Calculated properties

In experiments on unstrained Lu2Si2O7 (C2/m), the optical gap is 7.15 eV (10 K, exciton peak in synchrotron VUV luminescence excitation). HSE06@PBE gives cubic lutetium pyrosilicate (Fd-3m, no. 227) (-0.5% [110] uniaxial strain) a calculated smallest direct gap of 7.377 eV. PET-MAD-S 1.6+D3(BJ) (machine-learned potential) predicts that trigonal MoSSe (P-3m1, no. 164) has an energy relative to the P3m1 order of 0.027 meV/atom. PBE predicts that orthorhombic K2BaSi4 (Ima2, no. 46) (ε_biax = -0.75% in the (001) plane) has a longest distance from Si to its first shell of neighbours of 2.468 Å and a strain normal to the (001) plane of 0.704 %. PBEsol gives MnCoPd3Ni3 (P-4m2) (+2% uniaxial strain along [001]) a lattice constant a of 3.639 Å, a lattice constant c of 7.547 Å, a density of 10.12 g/cm³, a mean distance to the nearest neighbour of 2.538 Å, a shortest distance from Co to its first shell of neighbours of 2.517 Å and a longest distance from Co to its first shell of neighbours of 2.573 Å. MACE-MPA-0+D3(BJ) (machine-learned potential) gives rhombohedral SrAl2ZrO6 (R32, no. 155) an energy of formation of -3.24 eV per atom. Tersoff (force field) gives SiGe (Pmma) (+3% biaxial strain in the (010) plane, other dimensions held) a lowest optical phonon at the zone centre (negative if imaginary) of 180.7 cm⁻¹. GFN1-xTB (tight binding) gives rhombohedral ordered Si0.5Ge0.25Sn0.25 (R3m, no. 160) (under +1.5% shear between [11-20] and [0001]) an energy relative to the unstrained cell of 0.453 meV/atom and a shear stress of 0.384 GPa. MACE-MPA-0 (machine-learned potential) predicts that monoclinic SrHfNi4Si4 (C2/m, no. 12) (ε_biax = -1.5% in the (010) plane) has an energy relative to the unstrained cell of 4.847 meV/atom and a mean in-plane stress, positive in tension of -3.556 GPa. When TaN (P-6m2) is measured, the volume is 10.78 Å³/atom (diffraction). PBEsol gives theta-TaN (P-6m2) a volume of 10.7 Å³ per atom. RPBE predicts that rhombohedral sodium tetrafluoroantimonate (R-3m, no. 166) has an energy of formation of -2.31 eV per atom. GFN1-xTB (tight binding) gives rhombohedral ordered In0.5Ga0.25Al0.25P (R3m, no. 160) a volume of 23.9 Å³ per atom. WC gives rutile ruthenium oxide a density of states within about 0.2 eV of the Fermi level of 0.581 states/eV per atom. PBEsol gives tetragonal dimolybdenum nitride ((001) biaxial strain, ε_∥ = +3.6%, ε_⊥ = 0) a density of states within about 0.2 eV of the Fermi level of 0.727 states/eV per atom, an energy relative to the unstrained cell of 66.62 meV/atom and a mean in-plane stress, positive in tension of 22.84 GPa. LDA gives orthorhombic aluminium niobate (Imm2, no. 44) (ε_biax = +1% in the (001) plane) (remark: doubtful) a mean electron mass of 1.49 electron masses. LDA gives SnGeSe4 (C2/m) (P-3m1 order) a calculated band gap of 0.00 eV. LDA predicts that Y4Al4Ge3Si (Amm2) has a density of states within about 0.4 eV of the Fermi level of 0.295 states/eV per atom. LDA predicts that trigonal CdZn2Se3 (P3m1, no. 156) has an elastic constant C33 of 118.9 GPa and an elastic constant C44 of 20.63 GPa. optB88-vdW gives tetragonal BaH2GeO4 (I-42d, no. 122) (under 6 GPa pressure) a volume of 12.2 Å³ per atom. PBEsol gives cubic Ta2MoHg (Fm-3m, no. 225) (remark: doubtful) a density of states at the Fermi level of 0.253 states/eV per atom. PBE+D3(BJ) predicts that trigonal PtSSe (P-3m1, no. 164) (ordering with P-3m1 symmetry, 25% of pairs unlike) has an energy relative to the P3m1 order with 25% unlike pairs of 3.901 meV/atom. PBEsol gives BaPbTi2O6 (Amm2) (at 6 GPa) a mean electron mass of 0.65 electron masses. PBE predicts that hexagonal ordered W0.25Mo0.75Co (P-6m2, no. 187) has a volume of 13.3 Å³ per atom. MACE-MPA-0 (machine-learned potential) predicts that orthorhombic ordered K0.5Li0.5TaO3 (Pmm2, no. 25) (+0.8% [010] uniaxial strain) has an energy relative to the unstrained cell of 0.738 meV/atom and a uniaxial stress, positive in tension of 2.259 GPa. r2SCAN gives rhombohedral KBiO2 (R-3m, no. 166) (under 2.5 GPa pressure) a mean electron mass of 0.36 electron masses.